Calculated properties

Within DFT-PBEsol, Cs4Rb4ZnHgBi4 (C2/m) (at 0.5 GPa) is found to have a calculated Eg^dir of 0.452 eV. Within DFT-HSE06, Sn3Br2I4 (P-3m1) (at 4 GPa) is found to have a calculated Eg^dir of 1.894 eV. Within GW (G₀W₀@PBE), KNCO (R3m) is found to have a calculated Eg^dir of 7.787 eV. InTlF6 (R-3) was studied in MS2, where its calculated Eg^dir equals 2.987 eV. XeF4 (I4/m) (at 4 GPa) was studied in evGW@r²SCAN, where its calculated Eg^dir equals 8.094 eV. When unstrained ScVO4 (I41/amd) is measured, the optical gap is 3.49 eV (77 K, lowest band of the luminescence excitation spectrum). scheelite ScVO4 (+0.5% biaxial strain in the (001) plane) was studied in DFT-r2SCAN, where its calculated Eg^dir equals 2.719 eV. K5AgO2Te (P4/mmm) was studied in DFT-HSE06, where its calculated Eg^dir equals 2.786 eV, its mh* (harmonic average over directions) equals 1.490 m_e, its polycrystalline shear modulus in the Voigt-Reuss-Hill approximation equals 10.74 GPa, its aggregate Young's modulus Y (VRH) equals 27.95 GPa, its elastic stiffness c11 equals 42.07 GPa and its elastic stiffness c12 equals 8.94 GPa. C6H6AlIO2 (P-1) was studied in RS-DDH, where its calculated Eg^dir equals 5.551 eV. Within DFT (LDA), C12H4F4Cl2O2 (P-1) is found to have a calculated Eg^dir of 1.227 eV. In experiments on Ca2Sn (Pnma), the band gap is 0.9 eV (PbCl2 type). Ca2Sn (Pnma) was studied in DFT-HSE06, where its calculated Eg^dir equals 0.400 eV. In3Al3As2Sb4 (P3m1) was studied in DFT-HSE06, where its calculated Eg^dir equals 0.222 eV. Within DFT-HSE06, AgCdAsS4 (I-4) is found to have a calculated Eg^dir of 2.908 eV and a mh* (harmonic average over directions) of 0.847 m_e.